Simulation summary

orthorhombic Cu2NiRu (Pmm2); DFT (PBEsol); calculated bandgap: 0.00 eV
rhombohedral ordered Cd0.5Zn0.5Se (R3m); Stillinger-Weber (force field); frequency of the lowest Γ-point optical mode (negative values denote imaginary frequencies): 73.69 cm^-1
tetragonal NaTaO3 (P4/mbm); DFT (PBE); cell parameter a: 5.548 Å; c: 3.987 Å; volumetric mass density: 6.817 g/cm³; average nearest-neighbor distance ⟨dNN⟩: 2.106 Å; vs measured: a = 5.508, c = 3.882 Å (tetragonal perovskite, powder, sol-gel, 50 nm crystallites, X-ray diffraction); NaTaO3 (Pnma): density 7.127 g/cm³ (single crystal)
trigonal ordered Si0.5Ge0.5 (P3m1), P = 2 GPa; DFT (PBEsol); mean atomic volume: 20.9 Å^3/atom
KI (Fm-3m); SevenNet-0 (machine-learned potential); vL (polycrystal): 2.278 km s⁻¹; transverse wave speed cT in a polycrystalline solid: 1.016 km s⁻¹; Debye temperature from elastic wave velocities: 94.76 K; vs measured: longitudinal speed of sound 2.536 km/s (rock salt, single crystal, 295 K, Hill average of single-crystal constants, ultrasonic pulse), transverse speed of sound 1.382 km/s (rock salt, single crystal, 295 K, Hill average of single-crystal constants, ultrasonic pulse), Debye temperature 131 K (single crystal)
hexagonal ordered W0.25Mo0.75Se2 (P-6m2), [0001]–[11-20] shear strain: +4.5%; PBE+D3(BJ) (remark: without LO-TO splitting); highest Γ-point phonon frequency: 350 cm^-1
β-Mg2P2O7 (C2/m); PBE+D3(BJ); hole conductivity effective mass (directional harmonic mean): 2.201 m₀
tetragonal Co2IrNi (P4/mmm); WC (remark: not the ground state); net magnetic moment μ: 1.00 Bohr magnetons per atom
monoclinic C2Hf3N4Nb3 (C2/m); DFT (PBEsol); mean atomic volume: 11.1 Å^3/atom
trigonal AlB2PSb2 (P3m1); DFT (PBEsol); mean atomic volume: 18.0 Å^3/atom
hexagonal NbO8Ti3 (P6_3mc); MACE-MPA-0 (machine-learned potential); energy relative to the C2/m phase: 40.31 meV atom⁻¹
BiGaPSb (Pmm2); PET-OMAD-S (machine-learned potential); Voigt–Reuss–Hill shear modulus: 14.00 GPa; Hill Young's modulus EH: 37.76 GPa; νH: 0.349; vL (polycrystal): 3.011 km s⁻¹; transverse wave speed cT in a polycrystalline solid: 1.452 km s⁻¹; Debye temperature from elastic wave velocities: 162.0 K
WMoS4 (P-6m2), +1% biaxial strain in the (0001) plane; GW (G0W0@LDA); calculated bandgap: 1.25 eV; vs measured: unstrained WMoS4 (alloy, P63/mmc): band gap 1.4 eV (photoluminescence at ambient conditions)
tetragonal Ga2S2Te (I4_1md), +2.4% isotropic strain within the (001) plane; DFT (LDA) (remark: doubtful); hole conductivity effective mass (directional harmonic mean): 1.842 m₀
Mg2ZrVS6 (R3); DFT (PBE); mean atomic volume: 20.0 Å^3/atom
wurtzite gallium monophosphide (P6_3mc), -2% isotropic strain within the (10-10) plane; CHGNet 0.3.0 (machine-learned potential) (remark: without LO-TO splitting); highest Γ-point phonon frequency: 226 cm^-1; vs measured: unstrained GaP (zincblende, F-43m): highest zone-centre phonon 365 cm⁻¹ (quoted experimental phonon frequency)
In5AlP6 (P-4m2), at 6 GPa; DFT (PBEsol); effective mass of electrons: 0.31 m₀
h-boron nitride (P6_3/mmc), +0.8% axial strain in the [11-20] direction; GFN1-xTB (tight binding); frequency of the lowest Γ-point optical mode (negative values denote imaginary frequencies): 18.25 cm^-1
orthorhombic CoRu3 (Imm2), +1.5% axial strain in the [010] direction; PBE+rVV10L; average DOS within approximately ±0.2 eV of the Fermi level: 1.094 states/eV per atom; average band velocity magnitude at EF: 3.836 10⁵ m/s; near-EF spin polarization: 3.85 %; highest spin magnetic moment among all atomic sites: 0.664 μB; elastic strain energy: 4.193 meV atom⁻¹; uniaxial stress (+ tensile, − compressive): 7.067 GPa
monoclinic Bi5SbSe4Te5 (Cm), -1.2% isotropic strain within the (001) plane; HSE06@PBE; calculated bandgap: 0.43 eV
tetragonal Ruddlesden–Popper La-4310; PBE+U; highest spin magnetic moment among all atomic sites: 1.560 μB
monoclinic CdSSeZn (Cm), +3% isotropic strain within the (010) plane; DFT (PBE); effective mass of electrons: 0.09 m₀
gold; DFT (PBEsol); average DOS within approximately ±0.2 eV of the Fermi level: 0.285 states/eV per atom; average band velocity magnitude at EF: 13.34 10⁵ m/s; Voigt–Reuss–Hill shear modulus: 23.61 GPa; Hill Young's modulus EH: 67.78 GPa; C11: 192.4 GPa; C12: 166.1 GPa; vs measured: shear modulus 27 GPa (polycrystal, pure, annealed), Young's modulus 79 GPa (annealed), C11 192.9 GPa (fcc, single crystal, 298 K, adiabatic), C12 157 GPa (single crystal, 298 K, adiabatic)
monoclinic ordered Rb0.4K0.6Cl (C2/m), +2.4% biaxial strain parallel to (010), zero out-of-plane strain; DFT (PBEsol); hole conductivity effective mass (directional harmonic mean): 1.433 m₀; elastic strain energy: 2.725 meV atom⁻¹; mean in-plane stress (negative in compression): 1.026 GPa
HfZr2SiO8 (P-4m2); MACE-MPA-0+D3(BJ) (machine-learned potential) (remark: without LO-TO splitting); highest Γ-point phonon frequency: 717 cm^-1
Cr2PCl (P-4m2); BLYP; highest spin magnetic moment among all atomic sites: 4.066 μB
orthorhombic ordered Si1.5Ge0.5C (Imm2), +0.8% axial strain in the [100] direction; DFT (PBEsol); maximum distance from C to its first-shell neighbors: 1.936 Å; mean transverse strain ε_trans: -0.173 %
Cs6CdZnBr10 (I-42m); DFT (PBE); calculated bandgap: 3.26 eV
orthorhombic InLi3O2 (Cmme); r2SCAN+D4; average DOS within approximately ±0.4 eV of the Fermi level: 0.141 states/eV per atom
orthorhombic Co4Fe3Pd5 (Pmmm); DFT (PBE); net magnetic moment μ: 1.48 Bohr magnetons per atom
tetragonal MoNW (I-4m2); DFT (r2SCAN); cell parameter a: 4.278 Å; c: 7.904 Å; volumetric mass density: 13.49 g/cm³; average nearest-neighbor distance ⟨dNN⟩: 2.104 Å
Ge2SnTiO6 (P4/mmm); DFT (PBEsol); effective mass of electrons: 0.28 m₀